Computed values

Rb5LiS6 (Amm2); SevenNet-0+D3(BJ) (machine-learned potential) (remark: doubtful: it relaxed to a cell whose proportions differ from the given one's by over 8%; without LO-TO splitting); top zone-centre optical mode 486 cm-1
alpha′-Ag3In; DFT-PBE; V/N 19 Å³/atom [observed: volume 17.79 Å³/atom (diffraction)]
TaMnB4 (R3m, No. 160), +2% biaxial strain parallel to (0001), zero out-of-plane strain; MACE-MPA-0 (machine-learned potential); E_strained − E_unstrained 13.93 meV/atom; half-trace of the in-plane stress tensor (compression negative) 12.16 GPa
DyNbS4 (I-4m2, No. 119); revTPSS; calculated E_gap 0.0 eV
BiSb3Te6 (Pm, No. 6), -2% [010] uniaxial strain; PBE+D3(BJ); unit-cell parameter a 7.502 angstrom; b-axis length 4.213 angstrom; lattice parameter c 10.40 angstrom; mass density 6.999 g/cm^3; ⟨d_NN⟩ 3.027 angstrom; smallest first-neighbour distance of antimony 2.982 angstrom
Ag3CuNi2Sn2 (Pm, No. 6), strained +6.75% in shear between [100] and [010]; DFT-PBEsol; near-Fermi-level density of states (DOS, window half-width ≈ 0.2 eV) 0.436 states/eV per atom; E_strained − E_unstrained 3.466 meV/atom; shear stress 0.965 GPa
Ta3VSe10 (Amm2, No. 38), under an applied pressure of 1 GPa; DFT-r2SCAN; V/N 31 Å³/atom
SnPtSe4, 2D sheet, in-plane strain: +1%, biaxial; PET-OMAD-S (machine-learned potential); wavenumber of the lowest-lying optical phonon at the Brillouin zone centre (negative if imaginary) 72.24 cm-1